Computed values

Ba4SbAs [P4/mmm]; HSE12; minimum optical phonon frequency ω$_{min}$ at the Γ point (imaginary modes negative): 41.45 cm^-1
Zr$_2$Co$_2$Ag [Immm], at the lattice parameters of Zr$_2$Co$_2$Cu; GGA-PBEsol; minimum optical phonon frequency ω$_{min}$ at the Γ point (imaginary modes negative): 117.2 cm^-1
Tl$_2$PdHgBr$_6$ [C2/m]; GGA-PBEsol; minimum optical phonon frequency ω$_{min}$ at the Γ point (imaginary modes negative): 20.21 cm^-1; ⟨ε$_∞$⟩: 5.908; n$_∞$ (orientational average): 2.431
Pt$_5$Sn [C2/m]; r²SCAN; minimum optical phonon frequency ω$_{min}$ at the Γ point (imaginary modes negative): 60.35 cm^-1
CuZn$_3$Te$_4$ [P$\bar{4}$3m], under biaxial strain of +2% in the (110) plane, other dimensions fixed; MACE-MPA-0 (machine-learned potential); minimum optical phonon frequency ω$_{min}$ at the Γ point (imaginary modes negative): 55.27 cm^-1
WNbMo$_4$ [P$\bar{3}$m1]; HSE; minimum optical phonon frequency ω$_{min}$ at the Γ point (imaginary modes negative): 172.6 cm^-1
diamond (C), applied [001]–[110] shear of +2.25%; N12; minimum optical phonon frequency ω$_{min}$ at the Γ point (imaginary modes negative): 1266 cm^-1; ⟨ε$_∞$⟩: 6.490; n$_∞$ (orientational average): 2.547 [expt.: unstrained C (Fd-3m): electronic permittivity = 5.7; unstrained C (diamond, Fd-3m): refractive index = 2.4 (visible)]
SnPtS2Se2 [Imm2]; PET-OMat-S (machine-learned potential); minimum optical phonon frequency ω$_{min}$ at the Γ point (imaginary modes negative): 61.61 cm^-1; average lattice thermal conductivity at room temperature: 9.862 W m-1 K-1; average κ$_L$ at room temperature (isotopically pure): 10.09 W m-1 K-1
NbRu3B [Pm-3m]; rev-vdW-DF2; minimum optical phonon frequency ω$_{min}$ at the Γ point (imaginary modes negative): 83.95 cm^-1
chalcopyrite CuGaTe2 [I-42d], +3% uniaxial strain along [100], other dimensions held; r²SCAN; minimum optical phonon frequency ω$_{min}$ at the Γ point (imaginary modes negative): 60.94 cm^-1
InAl2P2As [I-4m2], on the lattice of GaAl2P2As; GGA-PBEsol; minimum optical phonon frequency ω$_{min}$ at the Γ point (imaginary modes negative): 68.31 cm^-1
Bi2OSe2 [C2/m], on the lattice of Bi2OS2; rVV10; minimum optical phonon frequency ω$_{min}$ at the Γ point (imaginary modes negative): 37.01 cm^-1
AgInSe [Cmcm], at the lattice parameters of KInSe; PET-MAD-S 1.6 (machine-learned potential); minimum optical phonon frequency ω$_{min}$ at the Γ point (imaginary modes negative): -74.71 cm^-1
NbAu$_2$ [P6/mmm], under 12 GPa; r²SCAN; minimum optical phonon frequency ω$_{min}$ at the Γ point (imaginary modes negative): 60.09 cm^-1
ZrTa$_2$Si$_2$ [P4/mbm]; PET-OMAD-S (machine-learned potential); minimum optical phonon frequency ω$_{min}$ at the Γ point (imaginary modes negative): 103.8 cm^-1
CuAlSiSe4 [I-4]; PET-OMat-S (machine-learned potential); minimum optical phonon frequency ω$_{min}$ at the Γ point (imaginary modes negative): 71.62 cm^-1
PbMgSnTe$_3$ [Imm2]; AM05; minimum optical phonon frequency ω$_{min}$ at the Γ point (imaginary modes negative): 37.34 cm^-1
MgZrRh [P4/nmm]; PET-OMat-S (machine-learned potential); minimum optical phonon frequency ω$_{min}$ at the Γ point (imaginary modes negative): 87.21 cm^-1
YScZn$_6$ [P4/mmm]; GGA-PBEsol; minimum optical phonon frequency ω$_{min}$ at the Γ point (imaginary modes negative): 51.62 cm^-1; phonon-limited in-plane resistivity ρ$_{ab}$ at room temperature: 16.26 μΩ-cm; c-axis electron-phonon resistivity at room temperature: 17.10 μΩ-cm; λ$_e$-ph: 0.391; conduction-electron mean free path at room temperature: 8.172 nm
ordered Si$_{0.5}$Ge$_{0.125}$Sn$_{0.375}$ [Cmm2], biaxial ε$_∥$ = +3%, (001) plane; PET-MAD-S 1.6 (machine-learned potential); minimum optical phonon frequency ω$_{min}$ at the Γ point (imaginary modes negative): 67.89 cm^-1
GaAl2BN4 [Pm]; optPBE-vdW; minimum optical phonon frequency ω$_{min}$ at the Γ point (imaginary modes negative): 161.4 cm^-1
Mg2RuGa3 [R-3m], -1% biaxial strain in the (0001) plane; SevenNet-l3i5 (machine-learned potential); minimum optical phonon frequency ω$_{min}$ at the Γ point (imaginary modes negative): 40.45 cm^-1
Ti$_3$Mo$_3$PtAl [R3]; EAM (force field); minimum optical phonon frequency ω$_{min}$ at the Γ point (imaginary modes negative): 96.28 cm^-1
CdInGaSe2Te2 [C2], at 3 GPa; GGA-PBEsol; minimum optical phonon frequency ω$_{min}$ at the Γ point (imaginary modes negative): 47.31 cm^-1
V$_2$NAs [P6$_3$/mmc]; HSE; minimum optical phonon frequency ω$_{min}$ at the Γ point (imaginary modes negative): 115.1 cm^-1
TaZr$_2$S$_6$ [P$\bar{3}$m1], at the lattice parameters of TaZr$_2$Se$_6$; rVV10; minimum optical phonon frequency ω$_{min}$ at the Γ point (imaginary modes negative): 11.74 cm^-1
NiSi$_2$ [Fm$\bar{3}$m], +3% strain along the [110] axis, no transverse cell relaxation; MACE-MPA-0 (machine-learned potential); minimum optical phonon frequency ω$_{min}$ at the Γ point (imaginary modes negative): 238.0 cm^-1
RbBa$_2$TaO$_5$ [Immm]; HSE; minimum optical phonon frequency ω$_{min}$ at the Γ point (imaginary modes negative): 52.12 cm^-1
ordered CuScSe$_{0.5}$S$_{0.5}$Te [C2]; GGA-PBEsol; minimum optical phonon frequency ω$_{min}$ at the Γ point (imaginary modes negative): 62.64 cm^-1
W$_3$SnSe$_4$Te$_4$ [Pmm2]; r2SCAN+rVV10; minimum optical phonon frequency ω$_{min}$ at the Γ point (imaginary modes negative): 19.99 cm^-1
AcScTeO$_6$ [P312]; GGA-PBEsol; minimum optical phonon frequency ω$_{min}$ at the Γ point (imaginary modes negative): 90.64 cm^-1; ⟨ε$_∞$⟩: 3.955; n$_∞$ (orientational average): 1.989; optical birefringence (extraordinary minus ordinary): -0.115
CsInBr$_2$ [R$\bar{3}$m], biaxial ε$_∥$ = +0.75%, (0001) plane; GGA-PBEsol; minimum optical phonon frequency ω$_{min}$ at the Γ point (imaginary modes negative): 32.64 cm^-1; ⟨ε$_∞$⟩: 3.794; n$_∞$ (orientational average): 1.948; optical birefringence (extraordinary minus ordinary): -0.106